Crystal & Space group & Case & experiment & Method & Remark & Result \\
\hline
rhombohedral ordered GaAl₀.₅In₀.₅O₃ & R3, no. 146 & -1% biaxial strain in the (0001) plane & - & HSE06@PBE & - & computed minimum vertical band gap 4.223 eV \\
orthorhombic cadmium zinc fluoride Cd₂ZnF₆ & Immm, no. 71 & at 3 GPa & - & rev-vdW-DF2 & - & maximum distance from F to its first-shell neighbors 2.830 Å; volumetric change -2.577 % \\
PbZrO3 & P4mm & - & - & DFT (PBEsol) & - & computed minimum vertical band gap 2.581 eV \\
tetragonal Ge₂ZrSiN₄ & I4̄, no. 82 & - & - & DFT (PBEsol) & - & V/N 14.0 Å³/atom \\
cubic intermetallic YGa₃ & Pm3̄m, no. 221 & - & - & r2SCAN meta-GGA & - & Poisson's ratio from the Hill-averaged bulk and shear moduli 0.257; aggregate compressional wave velocity VP 4.487 km/s; shear sound speed (polycrystalline) 2.566 km/s; θD from the mean sound velocity 317.3 K \\
cubic intermetallic CrAl₃ & Pm3̄m, no. 221 & on the lattice of CrIr3 & - & DFT (PBE) & without LO-TO splitting & top zone-centre optical mode 395 cm-1 \\
rhombohedral intermetallic RhCo & R3̄m, no. 166 & - & - & MACE-MPA-0 (machine-learned potential) & - & V/N 13.0 Å³/atom \\
Tl2ClBr & P4/mmm & - & - & DFT-LDA & - & reciprocal of the direction-averaged inverse hole effective mass 0.291 m₀; modulus of rigidity (Hill average) 10.00 GPa; Hill-averaged Young's modulus 27.25 GPa; elastic stiffness coefficient c11 47.73 GPa; elastic stiffness coefficient c12 41.27 GPa \\
orthorhombic ordered LiInSnSb₁.₅As₀.₅ & Fmm2, no. 42 & - & - & DFT (PBE) & - & density 5.121 g/cm3; average nearest-neighbor distance 2.761 Å; unit cell dimension a 8.867 Å; b-axis lattice constant 11.22 Å; lattice parameter c 12.01 Å; In-site bond length averaged over the 6 nearest neighbours 2.982 Å \\
monoclinic tungsten zirconium silicide W₃ZrSi₅ & Cm, no. 8 & - & - & TPSS & - & density of states N(E) averaged over approximately EF ± 0.2 eV 0.387 states/eV per atom \\
B20 CoSi & - & - & bulk modulus = 207 GPa & DFT-LDA & - & B0 247 GPa \\
trigonal ordered Sn₀.₅Si₀.₅O₂ & P321, no. 150 & - & - & DFT-LDA & - & lowest zone-center optical phonon frequency (negative if imaginary) -105.2 cm-1 \\